Computed values

KNaHgTe₂ (space group I-4m2), neutral tellurium on the mercury site, periodic cell with 25 atoms
functional: DSH
computed largest energy gap near the Fermi level: 1.735 eV
computed energy of the lowest unoccupied state relative to the highest occupied state: 1.735 eV

NaMgIrH₆ (space group F-43m), neutral vacancy on the hydrogen sublattice, periodic cell with 36 atoms
functional: r²SCAN
computed largest energy gap near the Fermi level: 1.176 eV
computed energy of the lowest unoccupied state relative to the highest occupied state: 0.563 eV

HfGe₃Si₂N₈ (space group R3m), neutral vacancy on the nitrogen sublattice (next to 2 Ge and 2 Si), periodic cell with 28 atoms
functional: r2SCAN+SOC
computed largest energy gap near the Fermi level: 0.401 eV
computed energy of the lowest unoccupied state relative to the highest occupied state: 0.000 eV

BeCN₂ (space group I-4m2)
functional: DSH
computed largest energy gap near the Fermi level: 6.416 eV
computed energy of the lowest unoccupied state relative to the highest occupied state: 6.416 eV

monoclinic lanthanum niobate
functional: vdW-DF2
remark: doubtful: the cell's symmetry or starting geometry may have kept it from a lower structure
computed largest energy gap near the Fermi level: 4.056 eV
computed energy of the lowest unoccupied state relative to the highest occupied state: 4.056 eV
expt.: band gap 4.35 eV (monoclinic fergusonite, powder, UV-vis diffuse reflectance)

ordered Cd₀.₆₂₅Hg₀.₃₇₅Se₀.₅Te₀.₅ (space group Pm)
functional: HSE
computed largest energy gap near the Fermi level: 0.558 eV
computed energy of the lowest unoccupied state relative to the highest occupied state: 0.558 eV

MgSb₂F₈, neutral vacancy on the antimony sublattice in a sheet, periodic cell with 33 atoms
functional: HSE
computed largest energy gap near the Fermi level: 5.221 eV
computed energy of the lowest unoccupied state relative to the highest occupied state: 0.370 eV
M_tot per cell: 1 μ_B
maximum local spin moment: 0.629 μ_B

Pb7S3Se4 (space group C2/m), neutral S vacancy (site 2 of 2), 42-atom cell
functional: HSE
computed largest energy gap near the Fermi level: 0.489 eV
computed energy of the lowest unoccupied state relative to the highest occupied state: 0.489 eV

ordered Na₀.₅Li₀.₅BeAs (space group P-3m1)
functional: HSE
computed largest energy gap near the Fermi level: 1.997 eV
computed energy of the lowest unoccupied state relative to the highest occupied state: 1.997 eV

Ti4Pt4Ge3Si (space group R3m), Zr substituting for Ti (site 1 of 4), 1 in 12
functional: HSE
computed largest energy gap near the Fermi level: 1.670 eV
computed energy of the lowest unoccupied state relative to the highest occupied state: 1.670 eV

wurtzite BeO (space group P63mc), Si substituting for O, 1 in 24
functional: PBEsol+D3(BJ)
computed largest energy gap near the Fermi level: 3.096 eV
computed energy of the lowest unoccupied state relative to the highest occupied state: 0.677 eV
expt.: undoped BeO (P63mc): band gap 10.4 eV

In₂Ga₃Al₂P₇ (space group R3m), thallium on the indium site (site 1 of 2), Tl doping level: 25%
functional: HSE
computed largest energy gap near the Fermi level: 1.518 eV
computed energy of the lowest unoccupied state relative to the highest occupied state: 1.518 eV

Ba₄O₃ (space group P-43m)
functional: GW (G0W0 from r2SCAN)
computed largest energy gap near the Fermi level: 0.901 eV
computed energy of the lowest unoccupied state relative to the highest occupied state: 0.283 eV

ordered Ge₀.₅₆₂₅Si₀.₄₃₇₅ (space group Cm), arsenic on the germanium site (site 8 of 9), 1 of 18 replaced
functional: GGA-PBEsol
remark: doubtful: it relaxed to a cell whose proportions differ from the given one's by over 8%
computed largest energy gap near the Fermi level: 0.207 eV
computed energy of the lowest unoccupied state relative to the highest occupied state: 0.000 eV

NaAgO (space group Cmme)
functional: HSE
computed largest energy gap near the Fermi level: 2.072 eV
computed energy of the lowest unoccupied state relative to the highest occupied state: 2.072 eV

alpha-cristobalite SiO2 (space group P41212), Nb substituting for Si, 25% Nb
functional: PBEsol+SOC
remark: doubtful: the cells may differ in a second way, such as a distortion that only some of them made, so their differences needn't come from the stated change
computed largest energy gap near the Fermi level: 3.046 eV
computed energy of the lowest unoccupied state relative to the highest occupied state: 0.767 eV
expt.: undoped SiO2 (quartz, P3121): band gap 9.0 eV (approximate)

BeAs₂ (space group P2₁/c), neutral arsenic interstitial, periodic cell with 48 atoms
functional: HSE
computed largest energy gap near the Fermi level: 0.960 eV
computed energy of the lowest unoccupied state relative to the highest occupied state: 0.960 eV
M_tot per cell: 1 μ_B
maximum local spin moment: 0.274 μ_B

lanthanum zirconate (space group Fd-3m), tellurium on the zirconium site, 1 of 8 replaced
functional: HSE
computed largest energy gap near the Fermi level: 4.384 eV
computed energy of the lowest unoccupied state relative to the highest occupied state: 4.384 eV

Cd2HgS3 (space group P1), Bi substituting for Cd (site 2 of 3), 1 in 12
functional: HSE
computed largest energy gap near the Fermi level: 1.480 eV
computed energy of the lowest unoccupied state relative to the highest occupied state: 0.000 eV

Ga₃Al₂B₃P₈ (space group P222)
functional: HSE
computed largest energy gap near the Fermi level: 1.563 eV
computed energy of the lowest unoccupied state relative to the highest occupied state: 1.563 eV

Hf₂PtS₄Se₂ (space group P3m1), arsenic on the selenium site (next to 3 Hf), As doping level: 12.5%
functional: DD-r2SCANH
computed largest energy gap near the Fermi level: 0.432 eV
computed energy of the lowest unoccupied state relative to the highest occupied state: 0.000 eV

Cd₄Zn₃S₇ (space group Imm2), selenium on the sulfur site (site 1 of 7), Se doping level: 7.14%
functional: WC
computed largest energy gap near the Fermi level: 1.258 eV
computed energy of the lowest unoccupied state relative to the highest occupied state: 1.258 eV

cesium strontium fluoride (space group R-3c)
functional: HSE
computed largest energy gap near the Fermi level: 8.399 eV
computed energy of the lowest unoccupied state relative to the highest occupied state: 8.399 eV

Hf₂ZrS₄Se₂ (space group P3m1), bromine on the selenium site (next to 3 Hf), 1 of 8 replaced
functional: DD-r2SCANH
remark: doubtful
computed largest energy gap near the Fermi level: 1.014 eV
M_tot per cell: 0.500 μ_B
maximum local spin moment: 0.078 μ_B

B₅N₃As₂ (space group Cm), aluminum on the boron site (site 3 of 5), Al doping level: 6.67%
functional: GFN1-xTB (tight binding)
computed largest energy gap near the Fermi level: 0.846 eV
computed energy of the lowest unoccupied state relative to the highest occupied state: 0.846 eV

BaAg₂SnS₃Se (space group P1), phosphorus on the selenium site, 1 of 4 replaced
functional: HSE
computed largest energy gap near the Fermi level: 1.108 eV
computed energy of the lowest unoccupied state relative to the highest occupied state: 0.000 eV

MgCdZn2O4 (space group Pmm2), neutral O vacancy (next to 2 Mg and 2 Zn), 32-atom cell
functional: HSE
computed largest energy gap near the Fermi level: 2.163 eV
computed energy of the lowest unoccupied state relative to the highest occupied state: 2.163 eV

ordered GaTe₀.₃₇₅Se₀.₆₂₅, arsenic on the selenium site (site 1 of 5) in a sheet, As doping level: 6.67%
functional: HISS
computed largest energy gap near the Fermi level: 1.420 eV
computed energy of the lowest unoccupied state relative to the highest occupied state: 1.128 eV
M_tot per cell: 1 μ_B
maximum local spin moment: 0.359 μ_B

BaSrTiSe₄ (space group P2₁/m)
functional: N12
computed largest energy gap near the Fermi level: 1.697 eV
computed energy of the lowest unoccupied state relative to the highest occupied state: 1.697 eV

Cd3STe2 (space group P3m1), neutral Cd vacancy (site 6 of 6), 48-atom cell
functional: HSE
computed largest energy gap near the Fermi level: 1.159 eV
computed energy of the lowest unoccupied state relative to the highest occupied state: 0.000 eV

WMo₂S₆, chromium on the tungsten site in a sheet, 1 of 4 replaced
functional: HSE
computed largest energy gap near the Fermi level: 1.911 eV
computed energy of the lowest unoccupied state relative to the highest occupied state: 1.911 eV

VSbO5 (space group C2/c), neutral V vacancy, 28-atom cell
functional: HSE12
computed largest energy gap near the Fermi level: 3.651 eV
computed energy of the lowest unoccupied state relative to the highest occupied state: 3.651 eV
M_tot per cell: 3 μ_B
maximum local spin moment: 0.857 μ_B